How well do first-principles methods describe BaNiN (Pnma)?

Volume. Calculations give 19.85 Å³/atom with r2SCAN. In the lab it is 19.89 Å³/atom (diffraction).